DFT results

compound & space group & experimental value & functional & remark & volume [Å³/atom] \\
\hline
GdFeO3-type YTiO3 & - & volume = 11.55 Å³/atom (293 K, diffraction) & PBE0 & - & 11.5 \\
stannite Cu2ZnGeSe4 & I-42m, no. 121 & volume = 21.73 Å³/atom (diffraction) & r2SCANh & - & 21.7 \\
cementite-type Pd3Si & - & - & DFT (r2SCAN) & - & 14.6 \\
orthorhombic I & - & volume = 41.15 Å³/atom (100 K, diffraction) & B3LYP & it relaxed far from the starting structure & 95.6 \\
Ca5(BO3)3F & Cm, no. 8 & volume = 12.59 Å³/atom (diffraction) & optB88-vdW & - & 12.6 \\
Magnéli phase W18O49 & - & volume = 13.13 Å³/atom (diffraction) & HSE06+D3 & - & 12.9 \\
Ba2NiWO6 & Fm-3m & volume = 13.11 Å³/atom (diffraction) & r2SCAN0 & - & 13.0 \\
TlBiTe2 & R-3m, no. 166 & - & revPBE+D3 & - & 33.8 \\
LiAlSi2O6 & C2/c, no. 15 & volume = 9.73 Å³/atom (297 K, diffraction) & PBE+D3 & - & 9.8 \\
BaYb2CuO5 & Pnma & volume = 13.28 Å³/atom (diffraction) & revPBE & - & 14.2 \\
Pb2MnO4 & P-42_1c, no. 114 & volume = 14.98 Å³/atom (diffraction) & AM05 & - & 15.1 \\
zircon-type LuPO4 & I4_1/amd, no. 141 & volume = 11.40 Å³/atom (diffraction) & r2SCAN0 & - & 11.3 \\
corundum-type V2O3 & R-3c, no. 167 & volume = 9.88 Å³/atom (diffraction) & BLYP & - & 10.2 \\
CsLu7S11 & Cmce, no. 64 & volume = 25.13 Å³/atom (293 K, diffraction) & r2SCAN+rVV10 & - & 24.8 \\
D022 NbAl3 & - & - & HSE06+D3 & - & 15.0 \\
IrSi3 & P6_3mc, no. 186 & volume = 13.57 Å³/atom (diffraction) & r2SCAN+D4 & - & 15.3 \\
CsH2PO4 & P21/m & volume = 14.67 Å³/atom (diffraction) & DFT (PBE) & - & 15.5 \\
brannerite-type MgV2O6 & - & volume = 11.28 Å³/atom (diffraction) & BEEF-vdW & it relaxed far from the starting structure & 14.3 \\
bertrandite Be4Si2O7(OH)2 & - & volume = 8.94 Å³/atom (diffraction) & optB88-vdW & - & 9.0 \\
zinc-blende InAs & F-43m & volume = 27.79 Å³/atom (diffraction) & revTPSS & - & 28.5 \\
LiIO3 & P63 & volume = 13.44 Å³/atom (diffraction) & BLYP & - & 14.9 \\
L12 TaRh3 & Pm-3m & volume = 14.38 Å³/atom (diffraction) & PET-OMat (a learned potential that was trained on PBE), at its own relaxed structure and not DFT's & - & 14.8 \\
BGO (Bi4Ge3O12) & - & volume = 15.22 Å³/atom (diffraction) & r2SCAN+D4 & - & 15.2 \\
tetragonal PbTiO3 & - & volume = 12.63 Å³/atom (diffraction) & PBE+D3 & - & 13.1 \\